{"compound": "Hf2CoPb", "space_group": "P4/nmm", "method": "r2SCAN", "computed band gap [eV]": 0.00}
{"compound": "SrCdGeS4", "space_group": "Ama2, no. 40", "method": "HSE06", "computed band gap [eV]": 3.35, "measured": "band gap 2.6 eV (powder)"}
{"compound": "Cu2BeSiSe2S2", "space_group": "Pc, no. 7", "method": "HSE06", "computed band gap [eV]": 3.03}
{"compound": "Li2SrCu2N2", "space_group": "P4/mbm, no. 127", "method": "HSE06", "computed band gap [eV]": 0.44}